Formula & Space group & System & Theory & Remark & Result & experiment \\
\hline
CoAg$_{2}$Sn$_{4}$ & C2/m, No. 12 & - & r2SCAN+rVV10 & - & volume 20.8 Å³/atom & - \\
BaSrGa$_{2}$F$_{10}$ & Imm2, No. 44 & - & GGA-PBEsol & doubtful & hole mass (harmonic mean over directions) 2.370 m_e & - \\
RbAlS$_{2}$ & C2/c, No. 15 & - & GGA-PBEsol & - & extinction coefficient at 193 nm 1.580 & - \\
Zr$_{6}$PdGa & Pm$\bar{3}$, No. 200 & - & GGA-PBEsol & - & volume 19.7 Å³/atom & - \\
SrCd$_{2}$N$_{2}$ & P$\bar{3}$m1, No. 164 & - & WC & without LO-TO splitting & highest zone-center phonon 375 cm-1 & - \\
Ag$_{3}$Hg$_{2}$In$_{3}$Se$_{8}$ & P$\bar{4}$, No. 81 & - & HSE & - & theoretical smallest direct gap 0.631 eV & - \\
L12 VIr$_{3}$ & - & at 2 GPa & BEEF-vdW & - & density of states within about 0.2 eV of the Fermi level 0.573 states/eV per atom; mean Fermi velocity 4.608 10⁵ m/s; shear modulus (Hill average) 218.4 GPa; Young's modulus (Hill average) 533.2 GPa; elastic constant C11 538.0 GPa; elastic constant C12 208.7 GPa & - \\
YFe$_{2}$Ge$_{2}$ & I4/mmm, No. 139 & - & HSE & - & theoretical band gap 0.00 eV & band gap = 0 eV (a metal, no gap) \\